DFT results

crystal & symmetry & method & volume [Å³/atom] & experimental value \\
\hline
GeMgTh & Pnma & r2SCAN & 23.8 & - \\
Li2S2Sn & P-3m1 & r2SCAN & 19.6 & - \\
CaI3In & Cmcm & r2SCAN+rVV10 & 38.8 & - \\
CsRuHgAs & P4/nmm & PBEsol & 27.2 & - \\
MgAl4O7 & R-3 & r2SCAN+rVV10 & 13.2 & - \\
O4SbTa & Pna21 & r2SCAN & 13.6 & O4SbTa (Pnna): volume = 13.37 Å³/atom (diffraction) \\
CuFe2Ge & P4/mmm & r2SCAN & 12.3 & - \\
Hg3(BF4)F & P1 & optB86b-vdW & 20.2 & - \\
ILa2NiZn & P-6m2 & r2SCAN+rVV10 & 27.4 & - \\
AgLaSb2 & Imm2 & r2SCAN+rVV10 & 26.4 & - \\
YBeAl2B & I4mm & r2SCAN & 14.2 & - \\
Sr3Pb5TeBr14 & Pm & HSE06+D3 & 30.5 & - \\